## CaRh<sub>2</sub>Al<sub>2</sub> (P4/mbm), (100) face, 11.1 Å film
BEEF-vdW results
surface energy: 1.7 J/m²

## Pd<sub>4</sub>Te (P-42<sub>1</sub>c), (001) face, 5.7 Å film
PET-OMat-S (machine-learned potential) results
surface energy: 1.0 J/m²

## Y<sub>3</sub>Ru<sub>2</sub>Ge<sub>4</sub> (C2/m), (010) face, 8.6 Å film
DFT-PBEsol results
work function: 3.9 eV

## AlGa<sub>3</sub>Sb<sub>2</sub>As<sub>2</sub> (Amm2)
DFT-PBEsol results
remark: doubtful: two programs disagree under PBEsol
volume: 27 Å³ per atom

## Mg2La3In (P4/mmm), (110) surface, 5.5 Å film
DFT-r2SCAN results
work function: 3.4 eV

## NaH3O2 (Pbca), sheet, 2 layers
DFT (LDA) results
ionization potential: 5.8 eV

## Tb<sub>3</sub>Y<sub>2</sub>Ru<sub>2</sub>O<sub>12</sub> (C2/m)
SevenNet-l3i5 (machine-learned potential) results
bulk modulus: 158 GPa

## MgZn<sub>2</sub>O<sub>3</sub> (Amm2), Cu replacing Zn (site 3 of 4), 1 in 8
vdW-DF results
calculated widest gap near the Fermi level: 0.511 eV
calculated gap between filled and empty levels: 0.511 eV
lab value: MgZn2O3 (alloy, P63mc): band gap = 3.99 eV (film, optical transmission)